Compound	Space group	System	Theory	Remark	V/N [A^3/atom]	experiment
Na4Cr3Mn3O12	F222	-	PBE+U	-	11	-
Fe3O4	Fd-3m	(110) plane strained biaxially by -1.6%	PET-OMat-S (machine-learned potential)	not the ground state	11	unstrained Fe3O4 (Fd-3m): volume 10.56 Å³/atom (diffraction)
hexagonal diamond Sn	-	-	GFN1-xTB (tight binding)	-	35	Sn (I41/amd): volume 27.05 Å³/atom (diffraction)
GaAl5As6	Pm	-	GFN1-xTB (tight binding)	-	22	-
double perovskite Ba2NaReO6	-	-	PBE	-	15	volume 14.18 Å³/atom (diffraction)
RbNbNCl	P-6m2	-	PBEsol	-	17	-
InSnTe2	P4/mmm	-	TPSS	-	32	-
ZrO2	C2/m	-	LDA	-	14	ZrO2 (P21/c): volume 11.74 Å³/atom (diffraction)
CdHfO3	Pnma	-	PBEsol	doubtful	12	-
Mg4SeTe3	P-4m2	(100) plane strained biaxially by -0.75%	PBEsol	-	31	-
PdNiSn2	P21/m	-	PBE	-	19	-
MgCd2Zn3O6	P3m1	-	LDA	-	13	-
TiSSe	P3m1	-	LDA	-	19	-
MgHgF3	Pm-3m	-	r2SCAN	-	13	-
In3Al3N4As2	P3m1	(0001) plane strained biaxially by +0.75%	r2SCAN	-	17	-
R-Nb2O5	-	+1% uniaxial strain parallel to [100]	PET-OMat-S (machine-learned potential)	-	15	unstrained Nb2O5 (C2/m): volume 14.64 Å³/atom (diffraction)
Pb2InPO6	P4/mmm	-	MACE-MPA-0 (machine-learned potential)	-	13	-
GaAl3	C2/m	(001) plane strained biaxially by +1.5%	PBE	-	17	-
PbWSe4	P2/m	-	rev-vdW-DF2	-	25	-
Mg2Co3Cu3C2	P-4m2	5 GPa	r2SCAN	-	11	-
lithium niobate-type MgTiO3	-	-	r2SCAN	-	10	MgTiO3 (R-3): volume 10.25 Å³/atom (diffraction)
TiWO5	Pmc21	-	PBEsol	-	16	-
YGe2TaO6	Fm-3m	-	LDA	-	14	-
ScCu3In2O6	C2/m	-	PBEsol	-	13	-